First-principles data

La2Th3Sn3B (P63/mcm, no. 193) by r2SCAN meta-GGA => formation enthalpy -0.7 eV per atom
NaInSeS (R3m, no. 160), bands: hse06, direction: fastest, kelvin: 300, field: 100, length: 50 by ensemble Monte Carlo (on r²SCAN's valleys corrected by HSE06) => peak drift velocity v_p of electrons 1.07 10⁷ cm/s, applied field needed to bring electrons to 90% of their highest drift velocity 140 kV/cm, electron drift velocity at 100 kV/cm 0.76 10⁷ cm/s, average electron energy at 100 kV/cm 0.070 eV, average electron velocity over the first 50 nm at 100 kV/cm 0.72 10⁷ cm/s, electron mobility parallel to the electric field (Monte Carlo) 96 cm² V⁻¹ s⁻¹
Mn2Si3 (P-4c2) by r2SCAN meta-GGA => density ρ 5.16 g/cm³, energy relative to the most stable decomposition products 155 meV/atom, energy of cohesion 4.22 eV per atom, DOS at E_F 0.14 per eV per atom
Pb2MoO4 (P-4), temperature: 300 by Boltzmann equation in r²SCAN => directionally averaged lattice thermal conductivity κ_L at 300 K from the r2SCAN phonon BTE 1.49 W m⁻¹ K⁻¹, lattice thermal conductivity along the least conductive direction at 300 K (BTE, r2SCAN) 1.24 W m⁻¹ K⁻¹, ratio of κ_L in the most conductive direction to that in the least conductive at 300 K (Boltzmann transport, r²SCAN) 1.60, mean ratio of phonon line width to phonon frequency at 300 K (DFT-BTE, r2SCAN) 2.18 %, ratio of coherence conductivity κ_c to total lattice thermal conductivity κ_L at 300 K (BTE with the r2SCAN functional) 15.83 %
monoclinic Y2O3 (C2/m) by r2SCAN meta-GGA => B_0 154 GPa [lab value: bulk modulus 159 GPa (powder, pressure-volume equation of state)]
Sn4O7 (P42/m, no. 84), gap: G0W0, wavelength: 589, thickness: 500 by G₀W₀@r²SCAN => calculated G0W0 band gap to which the spectrum is shifted 1.63 eV, bandgap calculated with G0W0 1.63 eV
Li2PdAg2 (R-3m) by rev-vdW-DF2 => density ρ 7.26 g/cm³, DOS at E_F 0.277 per eV per atom
MoS2 (R-3m, no. 166) by r²SCAN+rVV10 => calculated energy band gap 1.0 eV
NiB4O7 (100) surface (Ama2, no. 40) by r²SCAN+U => surface energy 0.5 J/m^2
half-Heusler HfIrSb (F-43m), temperature: 900, bands: hse06, carriers: holes, doping: 19 by strained cells' stresses (r²SCAN) => longitudinal (P-wave) modulus fed into AMSET 274 GPa
WFeGe (F-43m, no. 216), temperature: 300 by Boltzmann equation in r²SCAN => directionally averaged lattice thermal conductivity κ_L at 300 K from the r2SCAN phonon BTE 33.81 W m⁻¹ K⁻¹, lattice thermal conductivity along the least conductive direction at 300 K (BTE, r2SCAN) 33.81 W m⁻¹ K⁻¹, ratio of κ_L in the most conductive direction to that in the least conductive at 300 K (Boltzmann transport, r²SCAN) 1.00, mean ratio of phonon line width to phonon frequency at 300 K (DFT-BTE, r2SCAN) 0.40 %, ratio of coherence conductivity κ_c to total lattice thermal conductivity κ_L at 300 K (BTE with the r2SCAN functional) 0.00 %
Dy3NiAl3Ge2 (P-62m, no. 189) by r2SCAN meta-GGA => ρ_ph(300 K) along the best-conducting direction (r2SCAN) 39.68 μΩ cm, r2SCAN electrical resistivity anisotropy ratio (max/min) 1.42, Ziman resistivity ρ_e-ph at T = 77 K (r²SCAN) 6.24 μΩ cm, temperature coefficient of the phonon-limited resistivity at 300 K in r2SCAN 0.370 % per K, Drude mean free time of electrons at 300 K from the r2SCAN functional 10.9 fs, ħω_p (r²SCAN) 3.20 eV